Calculated properties

revTPSS gives beryllium arsenide (BeAs$_2$) (C2/c) (at 8 GPa) (remark: doubtful) an average electron effective mass of 0.36 m₀.
r²SCAN predicts that zirconium platinum silicide (ZrPtSi) (Pnma) (+1% uniaxial strain along [001]) has a lattice parameter along the a axis of 6.616 Å, a unit cell dimension b of 3.899 Å, a lattice parameter c of 7.640 Å, a ρ$_{calc}$ of 10.60 g/cc, a mean nearest-neighbour (NN) spacing of 2.581 Å and a shortest bond length from Pt to its first coordination sphere of 2.490 Å. As measured, ZrPtSi (Pnma) has a = 6.597, b = 3.902, c = 7.539 Å (quoted from experiment, on the paper's own axes).
HSE06 predicts that In$_2$Ga$_2$Al$_2$PN$_5$ (C2) has a computed energy band gap of 1.20 eV.
HSEsol predicts that Cs$_2$SnBr$_4$I$_2$ (I4/mmm) (on the lattice of Cs2SnCl4I2) has a computed minimum direct band gap of 1.334 eV. Measurements on Cs2SnBr4I2 (alloy, Fm-3m) find a band gap of 1.63 eV (film, from diffuse reflectance spectra).